Calculated properties

Q: What does PET-OMAD-S (machine-learned potential) give for tetragonal BaC2 (space group I4/mmm)?
A: The cell volume per atom is 22.3 Å3/atom.

Q: What does DFT (LDA) give for BaPb3 (space group Pm-3m, #221)?
A: The cell volume per atom is 30.6 Å3/atom.

Q: What does DFT-PBEsol give for spinel CdIn2O4 (space group Fd-3m, #227)?
A: The cell volume per atom is 13.9 Å3/atom.
Experiment gives it a volume of 13.75 Å³/atom (diffraction).

Task: estimate the DFT-PBEsol result for ordered Ca0.5Sr0.5TiO3 (space group Amm2, #38).
Answer: cell volume per atom 11.7 Å3/atom